DFT results

## wurtzite cadmium sulphide
M06 results
calculated Eg^dir: 2.669 eV
experiment: band gap 2.4 eV (greenockite)

## AsPO2F6 (P-1), at 2 GPa
r²SCAN+rVV10 results
calculated Eg^dir: 5.808 eV

## rhombohedral potassium niobium oxide (R3m), uniaxially strained by +1.5% along [1-100], zero transverse strain
DSH results
calculated Eg^dir: 5.782 eV

## ZrRuFeSn (F-43m)
DFT-HSE06 results
calculated Eg^dir: 1.297 eV

## BaBi2Se4 (R-3m)
DFT-HSE06 results
calculated Eg^dir: 1.131 eV

## Cd2HgZn3Te6 (P3m1)
mTASK results
calculated Eg^dir: 1.395 eV

## rutile SnO2 (P42/mnm), +2.4% uniaxial strain along [100]
mBJ results
calculated Eg^dir: 2.618 eV
experiment: unstrained SnO2 (P42/mnm): band gap 3.6 eV (300 K, optical)

## GaAlAsSb (R3m), -3% biaxial strain in the (0001) plane
DFT-HSE06 results
calculated Eg^dir: 0.342 eV

## LaInSe₂ (Pmn2₁)
DFT (LDA) results
calculated Eg^dir: 1.201 eV

## BaSrPb₄Te₆ (C2/m), under uniaxial strain of -2.4% in the [010] direction
optB88-vdW results
calculated Eg^dir: 1.352 eV

## K2ScSbTe3S (Pm), -2.4% uniaxial strain along [001]
DFT-PBEsol results
calculated Eg^dir: 1.428 eV

## LiC₂HO₂ (P-1), under uniaxial strain of +1.5% in the [100] direction
DFT-HSE06 results
remark: doubtful: the step to a band edge, which was taken from another method's bands, may not hold here
calculated Eg^dir: 4.695 eV

## rock-salt sodium fluoride
HSEsol results
calculated Eg^dir: 8.544 eV
experiment: band gap 11.9 eV

## Mg3ZnSi2O8 (P-3m1)
r²SCAN+rVV10 results
calculated Eg^dir: 4.984 eV

## Li₂RaGeSe₄ (I-42m), (001) plane strained biaxially by +1.6%
B3PW91 results
calculated Eg^dir: 2.835 eV
E_strain: 2.433 meV atom⁻¹
mean in-plane stress σ∥ (positive = tensile): 0.944 GPa

## MgSi2O5 (Cmcm)
HLE17 results
calculated Eg^dir: 5.655 eV